Experimentally, Ta2N (P-31m) has a formation enthalpy of -270.7 kJ/mol, or -0.9352 eV/atom (298.15 K, combustion bomb calorimetry). PBEsol on r2SCAN geometries predicts that Ta2N (P-31m) has a ΔE_f of -1.06 eV/atom. harmonic transition-state theory on rev-vdW-DF2 predicts that C₂H₄* → 2 CH₂* on Rh(211) (remark: this method missed its lab check on barriers) has a lg(k_fwd/s⁻¹) at 200 °C of 1.7, a lg(k_fwd/s⁻¹) at 300 °C of 3.7, a lg(k_fwd/s⁻¹) at 400 °C of 5.1, a log10 of the reverse rate coefficient in s⁻¹ per surface site at 300 °C, for unit coverages of the reacting species of 5.1 and a reactive sticking coefficient at 300 °C (log10) of 0.0. r2SCAN+rVV10//rev-vdW-DF2 gives splitting of chemisorbed HN(CH₃)₂ into adsorbed CH₃NHCH₂ and a hydrogen adatom on Si-terminated CoSi₂(111) (remark: the same calculation in rev-vdW-DF2 missed its lab check) a forward activation barrier from the adsorbed reactant of 1.16 eV and a transition-state level on the energy profile, with the gas-phase reactant as zero of -0.29 eV. HSE06 on r2SCAN geometries gives a Ga atom (bonded to 4 O; 2.64 Å from the defect) at interstitial H (charge -1; as H on metal; nearest metals Zn at 1.8 Å, In at 1.8 Å, Ga at 2.6 Å, Zn at 2.9 Å and Zn at 3.0 Å) in amorphous In-Ga-Zn-O (In:Ga:Zn = 1:3:2) (remark: such values missed their lab check; a learned potential made the glass; usually not the lowest form at this charge) a C_Q (e²qQ/h) of ⁷¹Ga of -16.5 MHz. optB88-vdW gives EtCOOH adsorbed on bare C54-TiSi2(001) (coverage 0.64 per nm², intact) (remark: not checked against measurements; the thin slab distorts; the surface is metastable, as it has a lower form; a bond of the surface opens) a binding energy to the surface (negative if bound) of -2.10 eV. r²SCAN predicts that the hcp Ru(101̄0)/6.9 Cl atoms per nm²/hcp Ru(101̄0) junction (listed from the bottom up, close-packed rows parallel) (remark: this method missed its lab check; an idealized interface; it has moments that may be an artifact) has a W_sep (weakest cleavage plane) of 1.78 J/m2. PBEsol on r2SCAN geometries gives one impact of a neutral 15 eV Ar atom on bare (110) face of Mo (incident along the normal, aimed at a point 0.1 Å from the highest Mo atom, on a line that passes 0.10 Å from Mo at the top and 1.47 Å from Mo 2.1 Å below the top, slab at 0 K, at the moment of the greatest force on the projectile) (remark: not checked against measurements; one trajectory, not a mean) a potential energy relative to the slab at rest and the projectile at infinity of 10.67 eV. r²SCAN gives an O atom (bonded to 2 In and 2 Zn; 2.85 Å from the defect) at interstitial H (charge +1; as a hydroxyl; nearest metals In at 2.3 Å, Zn at 2.5 Å, In at 2.6 Å, Zn at 3.0 Å and In at 3.1 Å) in amorphous In-Ga-Zn-O (In:Ga:Zn = 2:1:3) (remark: such values missed their lab check; a learned potential made the glass) a NQCC C_Q for ¹⁷O of -2.39 MHz and an asymmetry parameter η of the electric field gradient tensor of 0.48. r2SCAN + Landauer transport predicts that Ti at the Σ9 symmetric tilt GB in fcc Cu with boundary plane (114) and tilt axis [11̄0] (substituting for Cu, 3.69 solute atoms per nm²) (remark: this method missed its lab check on pure metals' clean boundaries; a lower structure may exist; may not be converged) has a solute contribution to the specific grain boundary resistance of 0.285 fΩ m², a resistance–area product (RA) of 0.403 fΩ m², an average reflection probability R of 31.3 % and a Landauer conductance per unit cross-sectional area of 0.7773 ×10¹⁵ S/m². GGA-PBEsol predicts that Ir (Fm-3m) (in tension along [210], other stresses relaxed) (remark: the same calculation in r2SCAN missed its lab check; in r2SCAN an instability sets in before the peak) has an ideal strength in tension (first peak of the true stress vs. strain curve) of 33.9 GPa. PBEsol ΔSCF on r2SCAN+rVV10 geometries gives a Mo atom (bonded to 2 O and 2 Cl, and to 2 O of the surface) of intact adsorbed MoO2Cl2 on clean amorphous InGaZnO₄ surface (coverage 0.86 per nm²) (remark: its lab check passed, but had no case like this; one small patch, and a learned potential made the glass; partly dissociated, with a bond stretched by over 18%; its calibration, in a metal, may not carry over; at best metastable, as a reacted form is lower; less sure, as electrons probably drifted into a level that the hole pulls down; functionals disagree widely; less sure for a transition metal in a compound) a BE(Mo 3d5/2) relative to E_vac of the surface prior to adsorption (single-line experimental calibration) of 238.10 eV. HSE gives a vacancy of Ge in rutile GeO2 (P42/mnm) (charge -2, spin 1, about Ci symmetry, nucleus: Ge with 6 O at 1.85 to 1.90 Å, 1.9 Å from the atom with the most spin, mean of 2 alike) (remark: the isotropic part lacks core polarization) a ⁷³Ge isotropic HF parameter a of 5.86 MHz and a ⁷³Ge dipolar hyperfine constant T (A∥ = a_iso + 2T) of -0.12 MHz. r2SCAN+rVV10 gives w-Al₀.₇₅Sc₀.₂₅N:Ga with Ga at 16.7% of cation sites ((0001) film at 0% biaxial strain, one quasi-random Al28Sc12Ga8N48 cell) a mean basal-plane Born effective charge of Al (⊥ c) of 2.61 e, a mean Born effective charge of aluminum parallel to the c axis of 2.72 e, a mean basal-plane Born effective charge of Ga (⊥ c) of 2.65 e, a mean Born effective charge of gallium parallel to the c axis of 2.78 e, a mean basal-plane Born effective charge of Sc (⊥ c) of 3.00 e and a mean Born effective charge of scandium parallel to the c axis of 3.26 e. transition-state theory on rev-vdW-DF2//r2SCAN+rVV10 gives tetrakis(dimethylamido)hafnium adsorbed on a full inhibitor layer of CF3COOH (bound by CF3COOH + OH* → C2O2F3* + H2O; 3.4 per nm²), less one molecule per cell, on a-SiO₂ slab with 4.1 surface OH per nm² (1.45 nm² cell, gas at 10 Pa) (remark: not checked against measurements; one patch of a glass that a learned potential made; the slab has a lower form; with estimated vibrations) a log10 of the equilibrium fractional coverage by the intact molecule at 250 °C, ignoring reactions of -10.4. r2SCAN+rVV10 predicts that w-ZnO:Sr with Sr at 25% of cation sites (stress-free, one quasi-random Zn36Sr12O48 cell) has a density of 5.407 g/cm^3, an effective polar phonon frequency perpendicular to c of 338 cm⁻¹ and an effective polar phonon frequency for E ∥ c of 311 cm⁻¹. r2SCAN+rVV10 gives BCl₃ adsorbed on the clean p(2×2) Si₀.₅Ge₀.₅(100) surface with buckled dimers (coverage 0.82 per nm², intact) (remark: this method missed its lab check; one random arrangement of the alloy; at best metastable, as a reacted form is lower in r2SCAN+rVV10) a binding energy to the surface (negative if bound) of -0.43 eV. LC-ωPBE-D3(BJ)/SMD//B3LYP-D4 gives HO₂⁻-mediated Si–H bond oxidation of the Si model cluster Si(SiH₃)₃–H in water (3 further explicit waters, etchant at 1 mol/L, multistep oxidation) (remark: this method missed its lab check; the change with temperature is unreliable) a base-10 logarithm of the per-bond Eyring rate in s⁻¹ at 80 °C and an etchant concentration of 1 mol L⁻¹ of -5.6. GGA-PBEsol predicts that a 3-atom Cu cluster on hydroxylated α-Al2O3(0001), with 15.3 bridging OH per nm² (lowest form found, unreacted with the surface) (remark: the same calculation in r2SCAN+rVV10 missed its lab check; may include a change of the surface itself) has a detachment energy of one atom to an isolated adatom of 1.10 eV. PBEsol + harmonic transition-state theory on rescaled r2SCAN geometries and vibrations gives Hᵢ migration in VN (P6̄m2) (no tunneling, in the slowest direction, within the (001) plane) (remark: not checked against measurements) a log10 diffusivity (m²/s, T = 100 °C) of -30.6, a log10 diffusivity (m²/s, T = 400 °C) of -19.4, a log10 diffusivity (m²/s, T = 800 °C) of -14.2, a diffusion activation energy Q (from the slope of the Arrhenius plot at 400 °C) of 1.86 eV and a base-10 logarithm of the Arrhenius prefactor for diffusion in m²/s at 400 °C of -5.5. scalar-relativistic r2SCAN predicts that the Br + Rb system (two neutral atoms in free space) (lowest electronic state found, spin-unrestricted) has a mean-square total spin ⟨S²⟩ at a distance of 0.3 Å of 0.00, a mean-square total spin ⟨S²⟩ at a distance of 0.35 Å of 0.00, a mean-square total spin ⟨S²⟩ at a distance of 0.4 Å of 0.63, a mean-square total spin ⟨S²⟩ at a distance of 0.45 Å of 0.00, a mean-square total spin ⟨S²⟩ at a distance of 0.5 Å of 0.00 and a mean-square total spin ⟨S²⟩ at a distance of 0.6 Å of 2.00. HSE gives substitutional technetium on the zirconium site in monoclinic ZrO₂ (P2₁/c) (in its lowest form at each charge) (remark: the supercell may bias an open shell's anisotropy; not checked against measurements) a Fermi level above E_V at which the stable charge state changes between 0 and -1, for a hydrostatic volume change of -1.5% of 3.953 eV, a Fermi level above E_V at which the stable charge state changes between 0 and -1, for a hydrostatic volume change of +1.5% of 3.880 eV, a (0/-1) charge transition level above the VBM at -2% biaxial strain in the (001) plane of 4.108 eV, a (0/-1) charge transition level above the VBM at +2% biaxial strain in the (001) plane of 3.766 eV, a thermodynamic transition level ε(0/-1) relative to the valence band maximum, uniaxial stress along [100] giving -1% strain of 3.958 eV and a thermodynamic transition level ε(0/-1) relative to the valence band maximum, uniaxial stress along [100] giving +1% strain of 3.857 eV. ωB97M-V/SMD//B3LYP-D4 with 12 explicit outer waters and a learned potential's vibrations predicts that the aqueous conversion of [Au(C6H4N3)(H2O)] (linear, singlet, ligand bound by 1 ring N) to [Au(C6H5N3)(OH)] (linear, singlet, ligand bound by 1 ring N, protonated at ring N) (balanced by liquid water; ligand, in any protonation state: benzotriazole) (remark: not checked against measurements; unsure by about 10 kJ/mol) has a standard Gibbs energy change (ΔG°, 25 °C) of 20.0 kJ/mol. CCSD(T)//ωB97X-D3(BJ) gives the homogeneous gas-phase protolytic reaction between NbBr₅ and HI producing NbBr₄I and HBr (remark: the same calculation in ωB97M-V missed its lab check on activation energies; its basis overbinds saddles with such heavy atoms, so the barrier is probably too low) a singlet TS enthalpy relative to isolated reactants (T = 298 K) of 14.9 kJ/mol. transition-state theory with Eckart tunneling on ωB97M-V//ωB97X-D3(BJ) predicts that the gas-phase reaction Ru(tmm)(CO)2 + Si(OH)(NH2)3 → RuH(OSi(NH2)3)(tmm)(CO)2 (second reactant: a molecular model of a silanol on nitride; surface modeled: silicon nitride; tmm: trimethylenemethane) (remark: not checked against measurements; in ωB97M-V at 300 °C it's limited by the product's own Gibbs energy, so only an upper bound; the pair has a much lower bound form, so the molecule may stay on the site instead; the new group bends back onto the metal, which a surface may not allow; a species has a lower, rearranged form; needs a change of spin, so may be far slower; a species is a high-lying triplet, not what would really form) has a log10 of the per-collision reaction probability for the singlet pathway at 100 °C in the high-pressure limit of -20.2, a log10 of the per-collision reaction probability for the singlet pathway at 200 °C in the high-pressure limit of -17.1, a log10 of the per-collision reaction probability for the singlet pathway at 300 °C in the high-pressure limit of -15.1 and a log10 of the per-collision reaction probability for the singlet pathway at 400 °C in the high-pressure limit of -13.8.